Calculated properties

## Cs3GaPb4 (space group Cmcm)
DFT (r2SCAN) results
atomic volume: 49.4 Å³ per atom

## gadolinium dichloride (space group R3m)
r2SCAN+rVV10 results
atomic volume: 26.0 Å³ per atom

## CsAu$_{3}$S$_{2}$ (cesium gold sulfide) (space group P6$_{3}$/mmc)
HSEsol results
atomic volume: 33.8 Å³ per atom
experiment: CsAu3S2 (P-3m1): volume = 28.11 Å³/atom (diffraction)

## NiPdIn$_{2}$ intermetallic (space group C2/m)
DFT (r2SCAN) results
atomic volume: 17.8 Å³ per atom

## LiMn$_{2}$FeO$_{4}$ (lithium manganese iron oxide) (space group Pmn2$_{1}$)
r2SCAN+U results
atomic volume: 12.2 Å³ per atom

## Fe3V2SbO12 (space group Cc)
r2SCAN+U results
atomic volume: 10.6 Å³ per atom

## CsIn$_{5}$Te$_{8}$ (cesium indium telluride) (space group I-4m2)
DFT (r2SCAN) results
atomic volume: 39.2 Å³ per atom

## vanadium(III) chloride (space group R-3)
DFT (PBE) results
atomic volume: 28.3 Å³ per atom

## ZrTiS2 (space group P-6m2)
DFT (r2SCAN) results
atomic volume: 16.4 Å³ per atom

## Ca$_{2}$Co$_{2}$NiGe$_{5}$ (calcium cobalt nickel germanide) (space group Ibam)
DFT (r2SCAN) results
atomic volume: 16.4 Å³ per atom

## CsRb$_{2}$Au$_{3}$As$_{2}$ (cesium rubidium gold arsenide) (space group R-3m)
r2SCAN+rVV10 results
atomic volume: 29.9 Å³ per atom

## NiMn$_{4}$Fe$_{3}$O$_{8}$ (nickel manganese iron oxide) (space group R-3)
PBE+U results
atomic volume: 10.9 Å³ per atom

## Zr2InC MAX phase (space group P63/mmc)
DFT (r2SCAN) results
atomic volume: 18.4 Å³ per atom

## niobium monoxide (space group Pm-3m)
DFT (r2SCAN) results
atomic volume: 12.5 Å³ per atom
experiment: volume = 12.44 Å³/atom (diffraction)

## Ra$_{4}$PbTe$_{5}$ (radium lead telluride) (space group I4/mmm)
r2SCAN+rVV10 results
atomic volume: 44.6 Å³ per atom

## Sr$_{2}$FeRuO$_{6}$ (strontium iron ruthenium oxide) (space group C2/m)
DFT (r2SCAN) results
atomic volume: 12.3 Å³ per atom

## ThRu$_{2}$B$_{2}$ (thorium ruthenium boride) (space group Fddd)
DFT (r2SCAN) results
atomic volume: 14.9 Å³ per atom

## Ag2 B1 Ga1 S4 (space group I-4)
DFT (r2SCAN) results
atomic volume: 18.8 Å³ per atom

## thallium indium diselenide (space group P6$_{3}$/mmc)
r2SCAN+rVV10 results
atomic volume: 26.6 Å³ per atom
experiment: TlInSe2 (I4/mcm): volume = 27.90 Å³/atom (diffraction)

## Nd2CoMnO6 (space group P21/c)
r2SCAN+U results
atomic volume: 11.6 Å³ per atom

## TlCrCl$_{3}$ (thallium chromium chloride) (space group Imma)
r2SCAN+rVV10 results
atomic volume: 23.6 Å³ per atom

## As1 Hg3 I1 Se1 (space group P3)
r2SCAN+rVV10 results
atomic volume: 30.6 Å³ per atom

## Ti$_{3}$Co$_{5}$B$_{2}$ (titanium cobalt boride) (space group P4/mbm)
DFT (r2SCAN) results
atomic volume: 10.8 Å³ per atom
experiment: volume = 10.95 Å³/atom (diffraction)

## Tl$_{2}$CrCl$_{4}$ (thallium chromium chloride) (space group Cmce)
r2SCAN+U results
atomic volume: 28.4 Å³ per atom